dhcp cobalt, (101̄0) facet, film thickness 8.6 Å by RPBE (remark: doubtful: it includes the strain energy of another functional's geometry) -> γ_surf 2.06 J/m2 [measured: Co (phase not stated): mean surface energy = 2.282 J/m² (high temperature, printed temperature unit doubtful)]
CoAgAl₂, (110) surface slab, thickness t ≈ 8 Å (ordered-cell indices) by DFT-PBE -> electron work function 4.69 eV
monoclinic ScAlSi₂O₇ in C2 by DFT-r2SCAN -> ρ_calc 3.475 g/cm³, average nearest-neighbor distance 1.689 Å, mean interatomic distance between aluminum and its 6 nearest neighbouring atoms 1.927 Å
orthorhombic InGaPAs in I2₁2₁2₁ by DFT-PBE -> mean interatomic distance between gallium and its 4 nearest neighbouring atoms 2.446 Å
FeB-type titanium monosilicide, (100) facet, film thickness 13.1 Å by DFT (LDA) -> DOS near EF (about ±0.2 eV) 0.581 states/eV per atom
MgZn2O3 in P3m1, neutral O vacancy (site 5 of 6), 36-atom cell, from the pure elements by DFT-PBE -> formation energy 5.25 eV
trigonal NbMo₃C₂N₂ in P3m1, C-site B (next to 6 Mo), substitution level 1/8 by r²SCAN+rVV10 -> DOS near EF (about ±0.4 eV) 0.291 states/eV per atom
rhombohedral LiNbS₃ in R3c, (112̄0) facet, film thickness 6.3 Å by DFT (LDA) (remark: doubtful: it includes the strain energy of another functional's geometry) -> γ_surf 0.53 J/m2
rhombohedral cadmium chloride in R3̄m by HSE06@PBE -> calculated direct gap Eg,dir 4.920 eV [measured: band gap = 6.4 eV (single crystal, near-normal-incidence reflectance)]
tetragonal Cs₃TlSn₂Cl₁₂ in P4̄m2 by r²SCAN+rVV10 (remark: doubtful) -> hole conductivity effective mass (directional harmonic mean) 1.668 m₀
orthorhombic BaSi₆N₈ in Imm2, N-site C (site 1 of 3), 12.5% C doping by DFT-r2SCAN -> lattice parameter along the a axis 8.015 Å, length of lattice vector b 9.358 Å, lattice parameter c 4.907 Å, mean dopant-site bond length (CN = 3) 1.825 Å, ΔV_atom/V_atom 2.459 %
hexagonal BaAlBO₃F₂ in P6̄2c, Ba-site La, substitution level 1/6 by DFT-PBEsol (remark: doubtful: the moment doesn't fit the electron count, so bands are partly filled on this k-mesh) -> total magnetic moment per cell 0.778 μB, largest single-site spin moment (m_max) 0.405 μB
orthorhombic BST50 in Amm2, O-site F (site 1 of 4), substitution level 1/18 by SevenNet-l3i5 (machine-learned potential) -> substitution energy E_sub -0.82 eV
monoclinic BiSbTe₃ in C2/m, two-dimensional crystal, N = 2 layers by PBE+D3(BJ) -> EA 4.33 eV
trigonal Au₂Cu₂InSn₃ in P3m1 by DFT-PBEsol -> formation enthalpy -0.16 eV/atom
AgAlCl4 in C2/m, sheet, 2 layers by rev-vdW-DF2 -> ionization potential 6.65 eV
Cu in Fm-3m, (110) surface, 3.8 Å film by DFT-PBEsol (remark: doubtful) -> DOS near EF (about ±0.2 eV) 0.324 states/eV per atom
diamond cubic silicon in Fd3̄m, (001) facet, 13.6 Å layer with hydrogen surface passivation by DFT (LDA) -> ionization potential 4.97 eV
orthorhombic CsFeSe₂ in Immm, neutral Cs monovacancy, 32-atom supercell by DFT-PBE (remark: doubtful: the average over energy may be far from the value at the Fermi level itself, and can even change the other way) -> spin polarisation in the vicinity of the Fermi level 44.39 %
rhombohedral GeSb₂Se₂Te₂ in R3m, two-dimensional crystal, 1 ML by r²SCAN+rVV10 -> formation enthalpy -0.12 eV/atom
trigonal W₃MoS₂Se₆ in P3m1 by HSE06@PBE -> calculated largest gap near EF 1.031 eV, calculated energy separation between the highest filled and lowest empty states 1.031 eV
rhombohedral Ga₂NAs in R3m, (112̄0) facet, film thickness 5.4 Å by DFT-PBEsol -> γ_surf 0.53 J/m2
NiCu₅, (010) surface slab, thickness ≈ 11 Å, Ag substituted for the outermost Cu by optB88-vdW -> DOS near EF (about ±0.2 eV) 0.403 states/eV per atom
orthorhombic W₂MoSi₆ in Fmmm, (001) facet, film thickness 13.7 Å by DFT-r2SCAN (remark: doubtful: it includes the strain energy of another functional's geometry) -> γ_surf 2.42 J/m2
gamma-triphosphorus pentanitride in Imm2 by DFT-r2SCAN -> V/N 9.3 Å3/atom [measured: volume = 9.25 Å³/atom (diffraction)]
MoPt2-type VPt₂, (001) facet, film thickness 4.2 Å by DFT-r2SCAN (remark: doubtful: it includes the strain energy of another functional's geometry) -> γ_surf 2.49 J/m2
GeBiSbTe4 in R3m by rev-vdW-DF2 -> formation enthalpy -0.15 eV/atom
monoclinic SnGeSSe in Pm by optB86b-vdW -> hole conductivity effective mass (directional harmonic mean) 0.669 m₀
InGa4N5 in I-4, C substituting for N (next to 4 Ga), 1 in 15 by DFT-PBEsol (remark: doubtful) -> total magnetic moment per cell 0.154 μB, largest single-site spin moment (m_max) 0.027 μB
trigonal ZrPCl in P3m1, Cl-site O, +2.4% biaxial strain in the (0001) plane, 1/9 doping by DFT (LDA) (remark: doubtful) -> total magnetic moment per cell 0.002 μB, largest single-site spin moment (m_max) 0.000 μB
L10 CuNi in P4/mmm by LAK (remark: doubtful) -> DOS near EF (about ±0.4 eV) 1.077 states/eV per atom
rhombohedral TaAsCl in R3m, two-dimensional crystal, N = 3 layers by rev-vdW-DF2 (remark: doubtful) -> electron work function 5.06 eV